[PBEsol] SnGeSi₁₄ [#111], uniaxial strain ∥ [100]: -4.5%: calculated energy gap = 0.00 eV
[rev-vdW-DF2] SnMgO₂ [#99]: calculated energy gap = 1.64 eV
[PBE0] In2Ga3AlN6 [P3m1]: calculated energy gap = 2.86 eV
[PBE] Ge₃As₄ [#215]: calculated energy gap = 0.17 eV
[PBE0@PBE] Sr₂CaMoO₆ [#225]: calculated energy gap = 4.55 eV [measured: Sr2CaMoO6 (P21/c): optical gap = 2.7 eV (at room temperature, from the onset of optical absorption)]
[HSE06@PBE] WMoSe4 [P-6m2]: calculated energy gap = 1.36 eV [measured: Mo0.5W0.5Se2 (monolayer, P63/mmc): optical gap = 1.57 eV (monolayer, 300 K, photoluminescence)]
[PBEsol] α-rhombohedral B, uniaxial strain ∥ [11̄00]: -0.75%: calculated energy gap = 1.27 eV [measured: unstrained B (β-rhombohedral, R-3m): band gap = 1.5 eV (approximate)]
[PBE+D3] Ga₅As₂Sb₃ [#160]: calculated energy gap = 0.00 eV
[WC] K₂WCl₆ [#225]: calculated energy gap = 0.00 eV
[r2SCAN] Zr₃Cu [#221], uniaxial [111] strain of -1.5%, laterally clamped: calculated energy gap = 0.00 eV
[HSE06+D3(BJ)] SrAgAs [#194]: calculated energy gap = 0.67 eV
[HSEsol] CdI2-type VCl₂ (remark: not the ground state): calculated energy gap = 3.83 eV
[PBEsol+D3(BJ)] KCd₄P₃ [#166], ε_biax = +3% in the (0001) plane: calculated energy gap = 0.00 eV
[PBEsol] CsLaTe₂ [#166]: calculated energy gap = 1.50 eV
[HSE06] BaCaHf₂O₆ [#123]: calculated energy gap = 5.23 eV
[SCAN] Co₂Si [#194], at a pressure of 6 GPa: calculated energy gap = 0.00 eV [measured: Co2Si (Pnma) at ambient pressure: band gap = 0 eV (metallic, no gap)]